Calculated properties

| Crystal | Space group | System | Method | Result | observed |
|---|---|---|---|---|---|
| monoclinic ScSbS3 | P21/m | temperature: 300 | HSE06+D3 | κL,c (300 K, BTE, HSE06) 1.86 W m-1 K-1 | - |
| MgHg2Te3 | Imm2 | temperature: 300 | DFT-HSE06 | κL,c (300 K, BTE, HSE06) 1.24 W m-1 K-1 | - |
| β-GaS | - | temperature: 300 | HSE06+D3 | κL,c (300 K, BTE, HSE06) 3.64 W m-1 K-1 | thermal conductivity 10 W/(m K) (single crystal, in the basal plane, 295 K, steady-state heat flow) |
| tetragonal Zn4BeS5 | I-4 | temperature: 300 | DFT-HSE06 | κL,c (300 K, BTE, HSE06) 17.38 W m-1 K-1 | - |
| monoclinic Hg2CdSe3 | Cc | temperature: 300 | DFT-HSE06 | κL,c (300 K, BTE, HSE06) 0.87 W m-1 K-1 | - |
| orthorhombic MgAl2GeN4 | Pmn21 | temperature: 300 | DFT-HSE06 | κL,c (300 K, BTE, HSE06) 90.26 W m-1 K-1 | - |
| tetragonal CuHg2AlS4 | I-4 | temperature: 300 | DFT-HSE06 | κL,c (300 K, BTE, HSE06) 1.29 W m-1 K-1 | - |
| Ga2AlAsSe3 | Cm | temperature: 300 | DFT-HSE06 | κL,c (300 K, BTE, HSE06) 6.39 W m-1 K-1 | - |
| monoclinic RhAs2 | P21/c | temperature: 300 | DFT-HSE06 | κL,c (300 K, BTE, HSE06) 34.67 W m-1 K-1 | - |
| rocksaline MgMoN2 | - | temperature: 300 | DFT-HSE06 | κL,c (300 K, BTE, HSE06) 31.78 W m-1 K-1 | - |
| YS2 | P21/c | temperature: 300 | DFT-HSE06 | κL,c (300 K, BTE, HSE06) 2.77 W m-1 K-1 | - |
| Y3ScO6 | Ia-3 | temperature: 300 | DFT-HSE06 | κL,c (300 K, BTE, HSE06) 8.35 W m-1 K-1 | - |
| rhombohedral Ba4PdO6 | R-3c | temperature: 300 | DFT-HSE06 | κL,c (300 K, BTE, HSE06) 3.08 W m-1 K-1 | - |
| rock-salt MgS | Fm-3m | temperature: 300 | DFT-HSE06 | κL,c (300 K, BTE, HSE06) 15.71 W m-1 K-1; κL enhancement of the isotopically pure crystal over natural abundance at 300 K in HSE06 4.56 % | - |
| PbTi2O6 | Pbcn | temperature: 300, grain: 20 | DFT-HSE06 | κL,c (300 K, BTE, HSE06) 4.56 W m-1 K-1 | - |
| trigonal K2PdC2 | P-3m1 | temperature: 300 | DFT-HSE06 | κL,c (300 K, BTE, HSE06) 13.29 W m-1 K-1 | - |